{"formula": "Mo3Se5S", "case": "two-dimensional crystal", "xc": "GGA-PBE", "remark": "doubtful", "ionization energy [eV]": 5.52}
{"formula": "hafnium ruthenium cobalt arsenide (Hf3Ru2CoAs3)", "sg": "Amm2", "xc": "GGA-PBEsol", "density of states within about 0.2 eV of the Fermi level [states/eV per atom]": 0.527}
{"formula": "YScBN3", "sg": "Imm2", "xc": "rSCAN", "mean electron mass [m_e]": 0.43}
{"formula": "rock-salt CrN", "xc": "LDA (VWN)", "remark": "not the ground state", "density of states within about 0.2 eV of the Fermi level [states/eV per atom]": 1.310, "mean Fermi velocity [10⁵ m/s]": 2.244, "spin polarisation near the Fermi level [%]": 60.21, "largest spin moment on one atom [μB]": 1.920, "measured": "ordered moment = 2.4 μB (for Cr, in the orthorhombic phase below the Néel point, by neutron diffraction)"}
{"formula": "hexagonal LaCl3", "case": "+2.4% biaxial strain in the (0001) plane", "xc": "MACE-MPA-0 (machine-learned potential)", "energy relative to the unstrained cell [meV/atom]": 3.756, "mean in-plane stress, positive in tension [GPa]": 0.845}
{"formula": "lutetium iron cobalt carbide (Lu2FeCoC2)", "sg": "Pmmm", "case": "+2.4% biaxial strain in the (100) plane", "xc": "r²SCAN", "net moment [μB/atom]": 0.42}
{"formula": "lead cadmium sulfide (PbCdS2)", "sg": "P3m1", "case": "at 2 GPa", "xc": "revPBE", "computed smallest direct gap [eV]": 1.958}
{"formula": "chalcopyrite-type ZnGeP2", "case": "+1% uniaxial strain along [001]", "xc": "GGA-PBEsol", "mean transverse strain [%]": -0.312}
{"formula": "EuSnNP", "sg": "P3m1", "xc": "GGA-PBE", "net moment [μB/atom]": 1.61}
{"formula": "ordered Hf0.25Zr0.75O2", "sg": "Amm2", "xc": "MACE-MPA-0+D3(BJ) (machine-learned potential)", "energy of formation [eV/atom]": -3.61}
{"formula": "CuZnS2", "sg": "Pmc21", "case": "-2.25% uniaxial strain along [100]", "xc": "PET-OMAD-S (machine-learned potential)", "energy relative to the unstrained cell [meV/atom]": 1.477, "uniaxial stress, positive in tension [GPa]": -1.108}
{"formula": "NbSSe", "case": "two-dimensional crystal", "xc": "rSCAN", "remark": "doubtful", "work function [eV]": 6.05}